crystal, symmetry, system, method, remark, result, measured
willemite-II Si3N4, I-43d, "neutral Si vacancy, 28-atom cell, N-rich", PBE+D3, doubtful: it includes the strain energy of another functional's geometry, defect formation energy 7.51 eV, -
orthorhombic TbYAl8, Imm2, -, DFT-PBEsol, -, avg. distance from Y to its 13 NNs 3.085 Å, -
W3MoS8, P-6m2, -, DFT-HSE06, -, calculated width of the largest electronic gap close to E_F 1.344 eV; calculated E_gap (HOMO-LUMO) 1.344 eV, "Mo0.25W0.75S2 (alloy, P63/mmc): optical gap 1.9 eV (1 layer, reflectance contrast at room temperature)"
hexagonal FeBC(10-10) surface, P63mc, 9.4 Å thick film, DFT-PBE, "doubtful: the cells may differ in a second way, such as a distortion that only some of them made, so their differences needn't come from the stated change", γ_surf 1.91 J m-2, -
monoclinic BiSbSeTe2, Pm, -, PET-OMat-S+D3(BJ) (machine-learned potential), without LO-TO splitting, highest Γ-point phonon frequency 167 cm^-1, -
Ge-I(111) surface, -, 6.7-Å-thick slab passivated with hydrogen, DFT-PBE, -, calculated min. direct gap 0.582 eV, -
TiMoN2, P-3m1, -, DFT-PBEsol, -, unit-cell parameter a 2.834 Å; cell parameter along the c axis 5.530 Å; crystal density 7.421 g cm⁻³; mean NN distance 2.128 Å; shortest interatomic distance 2.114 Å, -
wurtzite CdTe(10-10) surface, P63mc, 11.9 Å thick film, HSE06@PBE, -, CBM depth below vacuum 3.71 eV, "CdTe (zinc blende, F-43m): electron affinity 4.28 eV (300 K)"
hexagonal Li2AuP(0001) surface, P63/mmc, 11.7 Å thick film, DFT-PBE, -, work function φ 1.86 eV, -
monoclinic InGaAl2N4(010) surface, Cm, 8.1 Å thick film, HSE06@PBE, -, calculated band gap E_g 2.62 eV, -
GeSb2Se4, -, sheet, rev-vdW-DF2, doubtful, ionization potential (IP) 5.01 eV, -
monoclinic WMoS2Te2, Pm, "isolated sheet, 1L nanosheet", PET-MAD-S 1.6 (machine-learned potential), doubtful: it includes the strain energy of another functional's geometry, ΔE_f -0.58 eV atom⁻¹, -